Simulation summary

When substitutional As on the Ga site (AsGa) in hexagonal YGaO3 (P63cm, hexagonal) (1 in 6) is calculated with HSE06, the unit cell dimension a is 6.217 Å, the lattice constant c is 11.44 Å, the ⟨d⟩ from the doped site to its 5 NNs is 2.080 Å and the lattice volume change on a per-atom basis is 3.920 %.
We ran r2SCAN+D3(BJ) on Al substituting for Ti in TiSnS4 (P-3m1) (12.5% Al) and found that its unit cell dimension a is 3.553 Å, its lattice constant c is 23.06 Å, its ⟨d⟩ from the doped site to its 6 NNs is 2.429 Å and its lattice volume change on a per-atom basis is -0.631 %.
When RbScTl2Cl6 (R3) is calculated with r2SCAN, the unit cell dimension a is 7.793 Å and the lattice constant c is 18.40 Å.
When substitutional Zr on the Ti site (ZrTi) in Ti2In5 (P4/mbm, tetragonal) (12.5% Zr) is calculated with r2SCAN, the unit cell dimension a is 10.07 Å, the lattice constant c is 3.004 Å, the ⟨d⟩ from the doped site to its 12 NNs is 3.057 Å and the lattice volume change on a per-atom basis is 1.372 %.
When MnCo2Ge (P4/mmm, tetragonal) is calculated with PBEsol, the unit cell dimension a is 3.898 Å and the lattice constant c is 2.997 Å.
When RuRh2Ga3 (P4/mmm, tetragonal) is calculated with r2SCAN, the unit cell dimension a is 3.006 Å and the lattice constant c is 8.957 Å.
When In substituting for Sn in La3Ir2PtSn3 (P31m) (1 in 9) is calculated with r2SCAN, the unit cell dimension a is 7.559 Å, the lattice constant c is 4.239 Å, the ⟨d⟩ from the doped site to its 4 NNs is 2.903 Å and the lattice volume change on a per-atom basis is 0.066 %.
We ran r2SCAN on substitutional Au on the Hf site (AuHf) in HfNi2Si2 (I4/mmm, tetragonal) (1 in 5) and found that its unit cell dimension a is 3.738 Å, its lattice constant c is 9.609 Å, its ⟨d⟩ from the doped site to its 16 NNs is 2.967 Å and its lattice volume change on a per-atom basis is 0.633 %.
We ran PBEsol on CePdP (P63/mmc, hexagonal) and found that its unit cell dimension a is 4.148 Å and its lattice constant c is 7.756 Å. As measured, it has a = 4.248, c = 7.799 Å (Ni2In type).
When Cu2HgSiS4 (Pmn21) is calculated with r2SCAN, the unit cell dimension a is 7.609 Å, the lattice parameter b is 6.443 Å and the lattice constant c is 6.266 Å. Measurements on it find a = 7.592, b = 6.484, c = 6.269 Å (cell quoted from ICSD entry 627928, on the paper's own axes).
We ran PBEsol on a (10-10)-oriented film of KSrBi (about 10 Å thick) and found that its unit cell dimension a is 5.882 Å, its lattice parameter b is 7.206 Å, its average distance from each atom to its closest neighbor is 3.313 Å and its thickness d from the bottommost to the topmost atom is 8.534 Å.
We ran r2SCAN on HgB4O7 (Pmn21) and found that its unit cell dimension a is 10.68 Å, its lattice parameter b is 4.391 Å and its lattice constant c is 4.193 Å.
We ran r2SCAN on substitutional Cr on the Mo site (Cr_Mo) (site 1 of 2) in ZrV3Mo2N6 (P3m1, trigonal) (25% Cr) and found that its unit cell dimension a is 2.831 Å, its lattice constant c is 16.41 Å, its ⟨d⟩ from the doped site to its 6 NNs is 2.057 Å and its lattice volume change on a per-atom basis is -1.646 %.
When ZrPd12Bi3 (P4/mmm, tetragonal) is calculated with r2SCAN, the unit cell dimension a is 4.068 Å and the lattice constant c is 16.37 Å.
When substitutional P on the Ga site (PGa) in hexagonal InGaO3 (P63/mmc, hexagonal) (25% P) is calculated with r2SCAN, the unit cell dimension a is 3.382 Å, the lattice constant c is 12.00 Å, the ⟨d⟩ from the doped site to its 5 NNs is 1.987 Å and the lattice volume change on a per-atom basis is 2.159 %.
When Zr3TaS8 (R-3m, rhombohedral) is calculated with r2SCAN+D3(BJ), the unit cell dimension a is 7.180 Å, the lattice constant c is 17.83 Å, the crystal density is 4.451 g/cm^3, the average distance from each atom to its closest neighbor is 2.503 Å and the average interlayer spacing is 5.943 Å.